DFT results

NaCaCl3 [R-3], (0001) surface | DFT (r2SCAN) | ionization energy: 7.7 eV
MgSrBaSi2O7 [P2_1] | DFT (r2SCAN) | formation energy from the elements: -3.2 eV/atom
CuTi3O [Cmcm], (010) surface plane | DFT (r2SCAN) | E_vac − EF: 3.8 eV
covellite CuS | DFT (r2SCAN) | volume per atom: 17 Å³/atom [measured: volume 16.82 Å³/atom (55 K, diffraction)]
InZnPS [R3m] | AFQMC on cohesion (with the RPA's size correction) | AFQMC atomization energy per atom: 3.25 eV/atom | correlation share of E_coh: 43.1 %
PbLi2GeS4 [I-42m] | the RPA on formation and cohesion (on r2SCAN's orbitals) | atomisation energy per atom within the random phase approximation (RPA): 3.56 eV/atom | RPA formation energy: -0.97 eV/atom
Nb4TiS8 [P6_3/mmc] | r2SCAN+rVV10 | net magnetic moment μ: 0.0 μB/atom
HfScSi2 [P2_1/m], (001) surface plane | DFT (r2SCAN) | surface formation energy: 1.5 J m-2
AlZnSbTe [R3m], (10-11) surface plane | r2SCAN+rVV10 (remark: may be polar) | surface formation energy: 0.8 J m-2
rhombohedral FeLaO3 | hybrid DFT (HSE06) | largest atomic magnetic moment: 3.97 μ_B | volume magnetization μ0M: 0.00 T | energy advantage of parallel spin alignment over the best alternative arrangement: -227 meV per magnetic atom [measured: FeLaO3 (Pnma): ordered moment 4.4 μB (for Fe, 110 K, neutron powder diffraction), saturation magnetisation 0.008294 T (weak ferromagnetism of canted antiferromagnet)]
AgZr2Mg [P4/mmm] | DFT (r2SCAN) | elastic shear modulus: 30 GPa | modulus of elasticity: 79 GPa
HfGa2-type Al2Ti | DFT (r2SCAN) | elastic shear modulus: 90 GPa | modulus of elasticity: 215 GPa